DFT results

Compound & Space group & System & Method & V/N [Å³ per atom] & experiment \\
\hline
TeO$_{2}$ & C2, #5 & - & r2SCAN+SOC & 16 & TeO2 (P41212): volume 14.66 Å³/atom (diffraction) \\
Zr$_{2}$Fe$_{2}$Al & C2/m, #12 & - & HISS & 16 & - \\
HfZrTiSe$_{6}$ & P312, #149 & at 1.5 GPa & HSE06+D3(BJ) & 22 & - \\
Hf$_{2}$SnPtSe$_{8}$ & P2/m, #10 & - & rVV10 & 25 & - \\
Nb$_{2}$VCuAu & I4mm, #107 & - & HSE06 & 16 & - \\
wurtzite InP & - & -0.8% uniaxial strain along [11-20] & HSE06 & 26 & unstrained InP (F-43m): volume 25.27 Å³/atom (diffraction) \\
Ti$_{2}$WAl$_{3}$ & P2/m, #10 & - & PBEsol & 15 & - \\
Co$_{3}$Si & Pm-3m, #221 & +1.5% biaxial strain in the (111) plane & HISS & 12 & - \\